Formula & Space group & Case & Method & Result & lab value \\
\hline
Mg2ZnO3 & P-3m1 & -0.8% uniaxial strain along [0001] & GW (G₀W₀@PBE) & calculated smallest direct gap 5.396 eV & - \\
15R-zinc(II) sulfide & R3m & - & DFT (PBE) & electron effective mass 0.17 electron masses & ZnS (F-43m): electron mass = 0.2 m_e (infrared cyclotron resonance in pulsed fields) \\
Tl3AuCo & P3m1 & - & DFT-LDA & density of states within about 0.2 eV of the Fermi level 0.414 states/eV per atom & - \\
B31 nickel monosilicide & - & (001) plane strained biaxially by +2% & DFT (r2SCAN) & volume 12.2 Å³ per atom & unstrained NiSi (Pnma): volume = 12.15 Å³/atom (diffraction) \\
ordered SrSe0.25S0.75 & Pm-3m & - & DFT (PBEsol) & static dielectric constant 11.9 & - \\
Mo2WTaP4 & Pmm2 & (001) plane strained biaxially by +1.6% & RPBE & volume 15.4 Å³ per atom & - \\
rutile SnO2 & P42/mnm & -2% biaxial strain in the (110) plane & AM05 & calculated band gap 1.32 eV & unstrained SnO2 (rutile, P42/mnm): band gap = 3.5 eV \\
MgO & P42/mnm & -1% uniaxial strain along [001] & DFT (PBEsol) & volume 12.4 Å³ per atom & unstrained MgO (Fm-3m): volume = 9.33 Å³/atom (diffraction) \\